First-principles data

When Rb3Ta2NCl10 (#139) is calculated with r2SCAN+rVV10 shifted to the HSE06 gap, the refractive index for 589 nm light polarised normal to the c axis is 1.88 and the refractive index n in the crystallographic c direction at λ = 589 nm is 2.02.

We ran r2SCAN on orthorhombic tungsten diphosphide and found that its modulus of rigidity (G) is 144 GPa, its Young's modulus (Y) is 348 GPa, its Poisson's ratio is 0.21, its density ρ is 9.20 g/cm3, its B is 197 GPa and its elastic anisotropy (universal index) is 0.12. When it is measured, the density is 9.17 g/cm³ (MoP2 type) and the bulk modulus is 234 GPa (equation-of-state fit to compression data).